According to GGA-PBEsol, Si substituting for Al in Hf2ZrAl (P4/mmm) (1 in 8) has a substitution energy of -0.33 eV.
According to r²SCAN, SrYCuSe₃ (P2₁/m, monoclinic) has a lattice constant a of 8.558 Å, a lattice constant b of 4.078 Å and a lattice constant c of 9.028 Å.
According to GAM, Ga substituting for B (site 3 of 3) in GdB4 (P4/mbm) (1 in 32) has a density of states within about 0.4 eV of the Fermi level of 0.366 states/eV per atom, a spin polarisation near the Fermi level of -65.66 %, a net spin moment of the cell of 55.07 μB and a largest spin moment on one atom of 6.693 μB.
When Ge3N4 (Fd-3m) is measured, the bulk modulus is 254 GPa (room-temperature compression curve). According to r²SCAN, spinel Ge₃N₄ has a bulk modulus of 249 GPa.
According to GGA-PBEsol, Co₄IrPtCu₄Al₆ (Fmm2, orthorhombic) has a volume of 12.1 Å³/atom.
At the HSE level, the (010) Lu₃Ru₂Ge₃ surface (Cmcm, orthorhombic) (10.5 Å thin film) shows a work function of 3.21 eV.
According to HISS, the (110) Cs₂MnBr₆ surface (Fm3̄m, cubic) (11.2 Å thin film) (remark: doubtful: it includes the strain energy of another functional's geometry) has a surface energy of 0.09 J/m2.
In experiments on bulk ZnTiO3 (R-3), the band gap is 3.06 eV. According to HSE, the (001) ZnTiO₃ surface (P1̄, triclinic) (10.0 Å thin film) has a calculated band gap of 4.87 eV.
According to GGA-PBEsol, a neutral Pd vacancy (site 1 of 3) in Pd5Te (Cmmm) (36-atom cell) has a density of states within about 0.4 eV of the Fermi level of 0.779 states/eV per atom.
At the GGA-PBEsol level, the (100) surface of GaMoO4F (P4/nmm) (6.8 Å film) shows an electron affinity of 4.78 eV.
According to SCAN+rVV10, GaAl₄As₄Sb (I4̄m2, tetragonal) has an electron effective mass of 0.14 m_e.
At the r²SCAN level, C at the O position (CO) (next to 3 Al and 1 Ti) in beta-Al₂TiO₅ (Cmcm, orthorhombic) (1/30 substitution) shows a net spin moment of the cell of 2 μB and a largest spin moment on one atom of 1.019 μB.
At the r²SCAN level, the (112̄0) Mg₂Pd₃Sb surface (P3̄m1, trigonal) (4.5 Å thin film) (remark: doubtful) shows a work function of 4.07 eV.
According to mBEEF, ZrNi₄In (F4̄3m, cubic) has a density of states within about 0.4 eV of the Fermi level of 0.789 states/eV per atom.
According to TM, a neutral C interstitial in Hf2Pd9Bi (P4/mmm) (24-atom cell, from the pure elements) (remark: doubtful: it includes the strain energy of another functional's geometry) has a formation energy of 2.56 eV.
At the MACE-MPA-0 (machine-learned potential) level, LaYCu₂O₄ (P3̄m1, trigonal) shows a shear modulus (Hill average) of 35.16 GPa, a Young's modulus (Hill average) of 95.31 GPa, an elastic constant C11 of 162.2 GPa, an elastic constant C12 of 68.59 GPa, an elastic constant C13 of 79.75 GPa and an elastic constant C33 of 223.5 GPa.
According to SG4, Br at the S position (BrS) in HfZrCS (P3̄m1, trigonal) (1/8 substitution) has a density of states within about 0.4 eV of the Fermi level of 0.257 states/eV per atom.
When ScTaFe4 (alloy, P63/mmc) is measured, the ordered moment is 0.32 μB (for Fe, 1.5 K, neutron powder diffraction). At the r²SCAN level, ScTaFe₄ (F4̄3m, cubic) shows a density of states within about 0.4 eV of the Fermi level of 0.535 states/eV per atom, a spin polarisation near the Fermi level of 6.33 % and a largest spin moment on one atom of 2.444 μB.
According to PBEsol+SOC, a film with its surfaces parallel to the (101) planes of MoSi₂ (around 12 angstroms thick, outermost silicon swapped out for germanium) has a work function of 4.90 eV.
At the HSE level, a film with its surfaces parallel to the (111) planes of Y₆Al₂C (thickness ≈ 11 Å, indices referred to the ordered cell, Sn substituted for the outermost Al) shows a calculated band gap of 0.00 eV.
At the SOGGA11 level, Hf substituting for Sc in L12 ScIr3 (Pm-3m) (1 in 8) (remark: doubtful: it includes the strain energy of another functional's geometry) shows a substitution energy of -0.94 eV.
At the GGA-PBEsol level, the (100) K₂CdSiTe₄ surface (I4̄2m, tetragonal) (4.2 Å thin film) shows an electron affinity of 3.29 eV.
According to HSE, the (100) Ba₂Ag₂CoO₂Se₂ surface (I4/mmm, tetragonal) (6.0 Å thin film) (remark: doubtful) has an electron affinity of 3.22 eV.
At the HSEsol level, Ti₃Mo₂C₅ (C2/m, monoclinic) shows a calculated band gap of 0.00 eV.